Computed values

PW91 run on zinc blende ZnSe in F-43m finished: volume = 23.4 Å3/atom; vs experimental value: volume 22.55 Å³/atom (diffraction)
PET-MAD-S 1.6 (machine-learned potential) run on AgPt in P4/mmm finished: volume = 16.2 Å3/atom
LAK run on RhNb in P4/mmm finished: ΔEf = -0.40 eV/atom
r2SCAN meta-GGA run on D022 tantalum trialuminide in I4/mmm (remark: doubtful) finished: resistivity ρ at 300 K = 23.0 μΩ-cm; vs experimental value: resistivity 141.9 μΩ cm
DFT (PBEsol) run on TaVN in P3m1 finished: product of resistivity and electron mean free path, averaged over directions = 10.15 10⁻¹⁶ Ω m², in-plane ρλ product = 10.55 10⁻¹⁶ Ω m², ρλ figure of merit for c-axis transport = 9.428 10⁻¹⁶ Ω m², νH = 0.277, polycrystalline P-wave velocity = 6.262 km/s, isotropic aggregate VS = 3.477 km/s
DFT (PBEsol) run on Zn2SrAs2 in P-3m1 finished: lowest zone-centre optic mode frequency (negative when imaginary) = 58.36 cm⁻¹, average lattice thermal conductivity at 300 K = 5.027 W m-1 K-1, lattice contribution to the thermal conductivity normal to the c axis at 300 K = 6.010 W m-1 K-1, c-axis κ_lat at 300 K = 3.062 W m-1 K-1, mean phonon thermal conductivity κph at 300 K, excluding phonon-isotope scattering = 5.070 W m-1 K-1
PET-OMAD-S (machine-learned potential) run on NbHf3B8 in P6/mmm finished: Hill shear modulus = 204.8 GPa, isotropic Young's modulus in the Voigt–Reuss–Hill (VRH) scheme = 473.8 GPa, elastic constant C11 = 538.0 GPa, elastic constant C12 = 50.09 GPa, elastic constant C13 = 140.8 GPa, elastic constant C33 = 346.4 GPa
DFT-LDA run on B3 beryllium telluride finished: volume = 21.5 Å3/atom
PW91 run on rock-salt SrTe in Fm-3m, -1% uniaxial strain along [001] finished: calculated Eg (direct) = 2.494 eV; vs experimental value: unstrained SrTe (Fm-3m): smallest direct gap 3.6 eV (optical spectroscopy)
PET-OMAD-S+D3(BJ) (machine-learned potential) run on AlBNAs in R3m, -3% strain applied along the [0001] axis finished: strain energy per atom = 10.93 meV per atom, uniaxial stress (+ tensile, − compressive) = -9.988 GPa
DFT (PBEsol) run on stishovite (silicon(IV) oxide) in P4_2/mnm, -1% strain applied along the [110] axis finished: mean lateral strain ε_lat = 0.110 %
DFT (PBEsol) run on niobium monoarsenide (NbAs) in I4_1md, under 5 GPa pressure finished: Hill shear modulus = 100.7 GPa, isotropic Young's modulus in the Voigt–Reuss–Hill (VRH) scheme = 258.5 GPa, elastic constant C11 = 319.3 GPa, elastic constant C12 = 177.2 GPa, elastic constant C13 = 141.3 GPa, elastic constant C33 = 257.1 GPa
DFT (PBEsol) run on cadmium metaarsenate (CdAs2O6) in P-31m finished: lowest zone-centre optic mode frequency (negative when imaginary) = 133.4 cm⁻¹, average lattice thermal conductivity at 300 K = 10.57 W m-1 K-1, lattice contribution to the thermal conductivity normal to the c axis at 300 K = 12.98 W m-1 K-1, mean phonon thermal conductivity κph at 300 K, excluding phonon-isotope scattering = 10.73 W m-1 K-1
DFT (PBEsol) run on Ti2CN in P4/nmm, (2,2) superlattice finished: volume = 9.6 Å3/atom
DFT (PBE) run on wurtzite ZnS in P63mc finished: calculated Eg (direct) = 2.072 eV; vs experimental value: band gap 3.91 eV (2H, 2 K, gap at Gamma)
DFT (PBEsol) run on Mg2BaSb2 in P-3m1, under 1.5 GPa pressure finished: hole conductivity effective mass (directional harmonic mean) = 0.227 m0
DFT (PBEsol) run on zinc blende ZnTe finished: calculated band gap Eg = 1.24 eV; vs experimental value: band gap 2.26 eV (bulk)
DFT (PBEsol) run on nickeline (NiAs) in P63/mmc finished: density of states within about 0.2 eV of the Fermi energy = 0.553 states/eV per atom, mean Fermi speed = 5.749 10⁵ m/s, direction-averaged ωp = 6.497 eV, in-plane Drude plasma frequency = 6.443 eV, c-axis unscreened plasma energy = 6.602 eV, product of resistivity and electron mean free path, averaged over directions = 8.164 10⁻¹⁶ Ω m²
PET-OMAD-S (machine-learned potential) run on omega-phase titanium, under 12 GPa pressure finished: elastic constant C44 = 42.13 GPa, νH = 0.318, polycrystalline P-wave velocity = 6.474 km/s, isotropic aggregate VS = 3.346 km/s, Debye temperature from elastic wave velocities = 452.6 K; vs experimental value: Ti (P6/mmm) at ambient pressure: C44 70.5 GPa (300 K, measured polycrystal stiffness); Ti (P63/mmc) at ambient pressure: longitudinal speed of sound 5.99 km/s (298 K); Ti (hcp, P63/mmc) at ambient pressure: Poisson's ratio 0.321, Debye temperature 430 K; Ti (phase not stated) at ambient pressure: transverse speed of sound 3125 m/s (polycrystal, 293 K, isotropic, unbounded solid)
LDA (VWN) run on copper (Cu) in Fm-3m, +3% strain applied along the [111] axis finished: density of states within about 0.2 eV of the Fermi energy = 0.296 states/eV per atom, mean Fermi speed = 10.96 10⁵ m/s, direction-averaged ωp = 9.058 eV, in-plane Drude plasma frequency = 9.075 eV, c-axis unscreened plasma energy = 9.024 eV, product of resistivity and electron mean free path, averaged over directions = 6.603 10⁻¹⁶ Ω m²; vs experimental value: unstrained Cu (Fm-3m): plasma energy 9.04 eV (unscreened Drude value), plasma energy 8.8 eV (Drude fit to optical data), plasma energy 9 eV (approximate, Drude plasma energy)
r2SCAN meta-GGA run on YB2C2 in P4/mbm finished: volume = 10.2 Å3/atom
DFT (PBEsol) run on B2 cobalt monoaluminide in Pm-3m finished: resistivity ρ at 300 K = 3.8 μΩ-cm; vs experimental value: resistivity 14 μΩ cm (295 K)
PW91 run on TiWAlC in P63mc finished: volume = 13.6 Å3/atom
PBEsol on HSE06 bands + SOC run on ScAlN2 in P-4m2, -2.4% biaxial strain in the (001) plane (remark: doubtful) finished: spherically averaged electron mobility μn (300 K) = 236.3 cm²/(V s), average electron mobility in the strained plane at 300 K = 252.7 cm²/(V s), mobility of electrons along the normal to the strained plane at T = 300 K = 203.5 cm²/(V s), one-third of the trace of the hole mobility tensor at 300 K = 52.66 cm²/(V s), average hole mobility in the strained plane at 300 K = 28.96 cm²/(V s), 300 K hole mobility in the direction normal to the strained plane = 100.1 cm²/(V s)